DFT (LDA) gives Bi₂Mg₇ [P-31m] (with the lattice vectors of In₇Bi₂) (remark: doubtful) a N(E) within ~0.2 eV of E_F of 0.619 states/eV per atom.
Stillinger-Weber (force field) gives Cd₆HgTe₇ [R3m] a lowest Γ-point phonon frequency excluding acoustic modes (imaginary reported as negative) of 20.46 cm⁻¹.
PET-OMat-S+D3(BJ) (machine-learned potential) predicts that Mg₃Se₅TeZn₃ [P3m1] has a compression modulus of 52 GPa.
MACE-MPA-0 (machine-learned potential) gives BaSr2O3 [C2/c] a shear modulus (VRH average) of 47.31 GPa, a polycrystalline Young's modulus (Hill) of 117.9 GPa, a maximum zone-centre vibrational frequency of the computational cell of 391.9 cm⁻¹, an energy relative to the Immm ordering of -0.605 meV atom⁻¹, a Hill-averaged Poisson ratio of 0.246 and a polycrystalline longitudinal sound velocity of 5.165 km s⁻¹.
Measurements on Ge2Mn2U (I4/mmm) find a net moment of 1.2 μB/atom (roughly, at a low temperature, by pulsed-field magnetisation, on a single crystal). DFT (LDA) gives Ge₂Mn₂U [I4/mmm] a net magnetization of 0.96 μB/atom.
PBEsol+SOC predicts that BiNiPd₆ [P4/mmm] has a net magnetization of 0.15 μB/atom.
DFT (LDA) predicts that ordered ScLiTe₁.₇₅Se₀.₂₅ [R3m] (remark: doubtful: the gap is so narrow that the bands may be inverted) has an effective mass of electrons of 0.63 m0.
DFT (r2SCAN) gives a sheet of Pb2SSe (-1.6% biaxial strain in its plane) a theoretical smallest direct gap of 1.735 eV.
DFT (PBEsol) gives Ta₄V₅ [I4/mmm] a compression modulus of 199 GPa.
DFT (LDA) gives BPt₆V₂ [Fm-3m] a net magnetization of 0.55 μB/atom.
HSE06+D3(BJ) gives C₅H₁₆N₂O₁₀P₂ [P-1] (at a pressure of 0.5 GPa) (remark: doubtful) a hole conductivity effective mass (directional harmonic mean) of 5.955 m0.
MS-B86bl predicts that Ta7Ru [Im-3m] has a theoretical energy band gap of 0.00 eV.
PET-OMAD-S (machine-learned potential) predicts that GeSi₁₁ [P31m] has a shear modulus (VRH average) of 48.68 GPa, a polycrystalline Young's modulus (Hill) of 122.3 GPa, a C11 of 152.0 GPa, a C12 of 55.01 GPa, a C13 of 37.88 GPa and a C33 of 185.9 GPa.
DFT (r2SCAN) predicts that CoS₂Ti₆ [P-62m] has a lattice parameter a of 6.729 Å, a cell length c of 3.303 Å, a crystallographic density D_x of 5.260 g/cm³, a mean nearest-neighbour distance of 2.492 Å, a smallest first-neighbour distance of cobalt of 2.372 Å and a largest Co–ligand distance in the first coordination shell of 2.372 Å.
DFT (PBEsol) gives Cl₆Cs₂CuNi [P-3m1] (remark: doubtful: the cell isn't fully relaxed) an average volume per atom of 25.3 Å^3/atom.
MACE-MPA-0 (machine-learned potential) predicts that Cl₆CsMnNi [P312] has an E_f of -1.22 eV/atom.